Nb1 Pt3 Si1 in P4/nmm, compare: mixture
functional: RPBE
volume calculated with the RPBE functional: 16.26 Å³/atom
RPBE enthalpy of formation ΔH$_f$ at 0 K: -0.704 eV per atom

Cl6 Fr2 In1 Na1 in Fm$\bar{3}$m, compare: mixture
functional: RPBE
volume calculated with the RPBE functional: 34.91 Å³/atom
RPBE enthalpy of formation ΔH$_f$ at 0 K: -1.607 eV per atom

N3 O6 Rh1 in R3, compare: elements
functional: RPBE
volume calculated with the RPBE functional: 12.84 Å³/atom
RPBE enthalpy of formation ΔH$_f$ at 0 K: -0.197 eV per atom

w-BN in P63mc, compare: structure
functional: RPBE
volume calculated with the RPBE functional: 6.06 Å³/atom
RPBE enthalpy of formation ΔH$_f$ at 0 K: -0.989 eV per atom
measured: formation enthalpy = -263.2 kJ/mol, or -1.364 eV/atom (powder, 298.15 K, fluorine bomb calorimetry); BN (F-43m): volume = 5.91 Å³/atom (diffraction)

Fe2Be17 in R-3m, compare: mixture
functional: RPBE
volume calculated with the RPBE functional: 8.32 Å³/atom
RPBE enthalpy of formation ΔH$_f$ at 0 K: -0.096 eV per atom
maximum local magnetic moment (RPBE): 0.52 μ_B

Nd1 Os1 Te4 Tm4 in Cm, compare: mixture
functional: RPBE
remark: 4f levels left out
volume calculated with the RPBE functional: 30.27 Å³/atom
RPBE enthalpy of formation ΔH$_f$ at 0 K: -1.014 eV per atom

Ag4 Pt1 Se3 in P2$_1$/c, compare: mixture
functional: RPBE
volume calculated with the RPBE functional: 22.05 Å³/atom
RPBE enthalpy of formation ΔH$_f$ at 0 K: -0.093 eV per atom

Ca2 S1 Si3 in R$\bar{3}$m, compare: mixture
functional: RPBE
volume calculated with the RPBE functional: 23.07 Å³/atom
RPBE enthalpy of formation ΔH$_f$ at 0 K: -0.844 eV per atom

Al1 C2 Na1 O6 in R$\bar{3}$, compare: mixture
functional: RPBE
volume calculated with the RPBE functional: 10.74 Å³/atom
RPBE enthalpy of formation ΔH$_f$ at 0 K: -1.776 eV per atom

Co2 Dy1 Fe3 in P6/mmm, compare: mixture
functional: RPBE
remark: 4f levels left out
volume calculated with the RPBE functional: 14.87 Å³/atom
RPBE enthalpy of formation ΔH$_f$ at 0 K: -0.109 eV per atom

tetragonal ZrOS, compare: structure
functional: RPBE
volume calculated with the RPBE functional: 14.17 Å³/atom
RPBE enthalpy of formation ΔH$_f$ at 0 K: -2.294 eV per atom
measured: ZrOS (P213): volume = 15.40 Å³/atom (diffraction)

B1 Be3 Ni2 in P6$_3$/mmc, compare: mixture
functional: RPBE
volume calculated with the RPBE functional: 8.14 Å³/atom
RPBE enthalpy of formation ΔH$_f$ at 0 K: -0.286 eV per atom